First-principles data

Si<sub>2</sub>GeP<sub>3</sub>, 2D form | PBEsol+D3 | mixing enthalpy ΔH<sub>mix</sub> with respect to GeP and SiP in the same 2D structure 2.707 meV atom⁻¹
beta-MoSi2 (space group P6222), neutral Mo vacancy, 27-atom cell, Si-rich | PET-MAD-S 1.6 (machine-learned potential) | energy of formation 1.63 eV
GaAl5As5P (space group Cm) | PET-OMat-S (machine-learned potential) | ΔE<sub>f</sub> -0.18 eV atom⁻¹
monoclinic potassium triselenide (K<sub>2</sub>Se<sub>3</sub>) (space group Cc, #9), neutral missing selenium atom (7-fold site), 30-atom cell | HSE06@PBE | theoretical widest gap in the density of states around E<sub>F</sub> 1.575 eV | theoretical E<sub>LUMO</sub> − E<sub>HOMO</sub> 1.575 eV
rhombohedral Mg<sub>2</sub>TiGeO<sub>6</sub> (space group R3, #146), substitutional silicon impurity at the germanium site, 1 in 4 | r²SCAN | substitution energy -2.96 eV
trigonal TiSiC<sub>2</sub> (space group P3m1, #156) | PET-MAD-S 1.6 (machine-learned potential) | bulk elastic modulus 188 GPa
orthorhombic Cd<sub>2</sub>Zn<sub>2</sub>TeSe<sub>3</sub> (space group Fmm2, #42) | PBE+D3 | m<sub>e</sub>* 0.06 m₀
cubic Zr<sub>3</sub>Tl (space group Pm-3n, #223), substitutional gallium impurity at the thallium site, 1 in 8 | GGA-PBE | mean density of states in a window of roughly ±0.4 eV centred on E<sub>F</sub> 0.955 states/eV per atom
Al2In4As5P (space group P1) | PET-OMat-S (machine-learned potential) | bulk elastic modulus 56 GPa
trigonal ZrPCl (space group P3m1, #156), substitutional selenium impurity at the chlorine site, under +2.4% of biaxial strain in the (0001) plane, 1 in 9 | optB88-vdW (remark: doubtful: it includes the strain energy of another functional's geometry) | substitution energy 1.87 eV
monoclinic Na<sub>2</sub>CuF<sub>4</sub> (space group P2<sub>1</sub>/c, #14), neutral missing fluorine atom (3-fold site), 28-atom cell, from the pure elements | GGA-PBEsol | energy of formation 3.18 eV
monoclinic TaSnS<sub>2</sub>Se<sub>2</sub> (space group Pm, #6), substitutional arsenic impurity at the sulfur site (next to 2 Sn and 1 Ta), 1 in 8 | r²SCAN+D3(BJ) (remark: doubtful: it includes the strain energy of another functional's geometry) | substitution energy 1.53 eV
Li6MgF8 (space group Fm-3m), neutral F vacancy (5-fold site), 30-atom cell | r²SCAN+rVV10 | theoretical widest gap in the density of states around E<sub>F</sub> 5.751 eV | theoretical E<sub>LUMO</sub> − E<sub>HOMO</sub> 1.225 eV
In2Al2S5O (space group C2), (100) surface, 13.6 Å film | r²SCAN | E<sub>vac</sub> − E<sub>CBM</sub> 4.54 eV
CoAg, (11-20)-oriented film, about 8 Å thick, with Pd for the outermost Ag | RPBE | net magnetization 0.93 μB/atom
trigonal Sn<sub>2</sub>BrI<sub>3</sub> (space group P3m1, #156), neutral iodine-on-bromine antisite, 24-atom cell, from the pure elements | LDA | energy of formation 0.31 eV
trigonal WCrPN (space group P3m1, #156) | GGA-PBE (remark: doubtful) | density ρ 10.31 g/cm3 | mean NN distance 2.197 Å | length of lattice vector a 2.942 Å | unit-cell parameter c 12.06 Å | mean N–neighbor distance (6 nearest neighbors) 2.151 Å | mean P–neighbor distance (6 nearest neighbors) 2.403 Å
tetragonal Ga<sub>2</sub>AlSb<sub>3</sub>(100) surface (space group I-4m2, #119), 6.6 Å film | r²SCAN | VBM depth below vacuum 4.94 eV
monoclinic Ga<sub>2</sub>AlSbAs<sub>2</sub> (space group C2, #5) | GGA-PBE | harmonic mean of the directional hole effective masses 0.110 m₀
vacancy-ordered double perovskite rubidium hexachlorotellurate(111) surface, 12.2 Å film | r²SCAN (remark: doubtful: it includes the strain energy of another functional's geometry) | surface energy γ 0.08 J m⁻²
monoclinic HfTi<sub>3</sub>Si<sub>8</sub> (space group C2, #5) | GGA-PBE | mean density of states in a window of roughly ±0.4 eV centred on E<sub>F</sub> 0.274 states/eV per atom
Al5GaN6, (10-10) film, about 9 Å thick ({11-20} on the underlying hexagonal axes), with B for the outermost Al | optB88-vdW | E<sub>vac</sub> − E<sub>CBM</sub> 3.15 eV
3R graphite (carbon), substitutional nitrogen impurity, 1 in 32 | rev-vdW-DF2 | theoretical widest gap in the density of states around E<sub>F</sub> 0.213 eV | theoretical E<sub>LUMO</sub> − E<sub>HOMO</sub> 0.000 eV; vs experiment: undoped C (diamond): band gap = 5.5 eV (indirect, CVD diamond, EELS)
trigonal WSi<sub>3</sub>C<sub>4</sub> (space group P3m1, #156) | RPBE | mean density of states in a window of roughly ±0.4 eV centred on E<sub>F</sub> 0.192 states/eV per atom
K4I3Cl (space group Pm-3m) | PBE+D3 | theoretical widest gap in the density of states around E<sub>F</sub> 4.132 eV | theoretical E<sub>LUMO</sub> − E<sub>HOMO</sub> 4.132 eV
AgCrS2 (space group R3m), (11-20) surface, 7.1 Å film | GGA-PBE | surface energy γ 0.59 J m⁻²
monoclinic Ta<sub>3</sub>NbP<sub>4</sub> (space group C2, #5) | GGA-PBE | v<sub>t</sub> (polycrystal) 3.496 km/s | Debye temperature from elastic constants 459.4 K
trigonal Ge<sub>5</sub>Si<sub>3</sub> (space group P3m1, #156), neutral silicon self-interstitial, 32-atom cell | LDA | theoretical E<sub>LUMO</sub> − E<sub>HOMO</sub> 0.000 eV
6R-lead iodide, 2D form, 3 layers | HSE06@PBE | theoretical smallest direct gap 2.983 eV; vs experiment: PbI2 (P63mc): optical gap = 2.58 eV (nanostructure, 3 layers, 3 nm, 4 K, exciton photoluminescence peak wavelength)
orthorhombic HfZrN (space group Cmmm, #65), substitutional oxygen impurity at the nitrogen site (next to 4 Hf and 2 Zr), 1 in 8 | GGA-PBEsol | mean density of states in a window of roughly ±0.4 eV centred on E<sub>F</sub> 0.462 states/eV per atom
orthorhombic WMo<sub>3</sub>S<sub>8</sub> (space group Pmm2, #25), neutral missing sulfur atom (site 4 of 4), 24-atom cell, from the pure elements | PBE+D3(BJ) | energy of formation 3.34 eV
orthorhombic WMoGeSi<sub>3</sub>(010) surface (space group Amm2, #38), 6.8 Å film | PW91 | vacuum work function 4.30 eV